First-principles data

MgZn intermetallic (P213, no. 198) by r2SCAN → net magnetic moment μ 0.00 μB/atom
LaW3O9 (lanthanum tungsten oxide) (P4/mmm, no. 123) by r2SCAN → ΔH_f -2.54 eV per atom
lithium sodium sulfate (Pnma, no. 62) by r2SCAN → high-frequency dielectric constant 2.22, lowest optical phonon frequency -86 cm^-1, highest Γ-point phonon frequency including LO–TO splitting 1232 cm^-1
Na4BaTe2 (sodium barium telluride) (R3m, no. 160) by r²SCAN+rVV10 → average volume per atom 36.9 Å^3/atom
Na2PtS2 (sodium platinum sulfide) (C2/m, no. 12) by r²SCAN+rVV10 → net magnetic moment μ 0.00 μB/atom
RbAsS2 (C2/c, no. 15) by r²SCAN+rVV10 → net magnetic moment μ 0.00 μB/atom
CdS (P3m1) by HSE06+D3 → average volume per atom 24.1 Å^3/atom; vs expt.: CdS (F-43m): volume = 24.81 Å³/atom (diffraction)
V2TiB4C (R-3m, no. 166) by r2SCAN → mass per unit volume 5.09 g/cm^3, E_compound − E_competing phases 67 meV per atom, cohesion energy 6.61 eV per atom, electronic density of states at the Fermi level N(E_F) 0.50 per eV per atom
tin dioxide (C2/m, no. 12) by LDA, of the electrons alone → index of refraction (n) 2.073, double refraction 0.169; vs expt.: SnO2 (cassiterite, P42/mnm): size of the birefringence = 0.1 (single crystal, at 589 nm); SnO2 (tetragonal, P42/mnm): refractive index = 1.996 (at 589 nm)
CuBi intermetallic (Pmma, no. 51) by rev-vdW-DF2 → ΔH_f 0.06 eV per atom
LiSbS2 (C2/c) by r2SCAN → clamped-ion permittivity ε_∞ computed with the r2SCAN functional 9.33
Ge2Sb2Se3S2 (P-3m1, no. 164) by optB86b-vdW → average volume per atom 23.9 Å^3/atom